NiNb2O6 (Pbcn): calculated and measured properties

Static dielectric constant. Calculations give 23.9 with PBEsol+U and 23 with r2SCAN+U, with HSE06's ε∞. Measurements give 22.6 (ceramic, at microwave frequencies) and 21 (ceramic, at 6.5 GHz).

Band gap. Calculations give 1.01 eV with AM05, 1.34 eV with revPBE, 2.41 eV with r²SCAN, 0.84 eV with LDA, 4.15 eV with HSE, 1.16 eV with GGA-PBEsol, 1.28 eV with GGA-PBE, 2.26 eV with TASK, on the r2SCAN+U structure, 1.23 eV with rev-vdW-DF2, 4.05 eV with HSEsol, 3.12 eV with r2SCAN+U+rVV10, 2.39 eV with HLE17, on the r2SCAN+U structure, 5.04 eV with PBE0 and 1.33 eV with optB88-vdW. In the lab it is 2.2 eV (columbite-type orthorhombic).

Volume. Calculations give 11.14 Å³/atom with rev-vdW-DF2, 11.15 Å³/atom with HSE, 11.14 Å³/atom with r2SCAN+D4, 10.9 Å³/atom with GGA-PBEsol, 10.55 Å³/atom with LDA, 11.14 Å³/atom with PBE0, 11.12 Å³/atom with r²SCAN, 11.48 Å³/atom with rVV10, 11.2 Å³/atom with r2SCAN+U, 11.38 Å³/atom with GGA-PBE, 11 Å³/atom with r2SCAN0, 11.25 Å³/atom with optB88-vdW, 11.08 Å³/atom with r2SCANh and 12.01 Å³/atom with vdW-DF2. Measurements give 11.09 Å³/atom (diffraction) and 11.16 Å³/atom (diffraction).

Highest zone-center phonon (calculated without LO-TO splitting). Calculations give 868 cm⁻¹ with PBEsol+U and 878 cm⁻¹ with r2SCAN+U. Experiment gives 882 cm⁻¹ (columbite, orthorhombic, powder, 300 K, micro-Raman).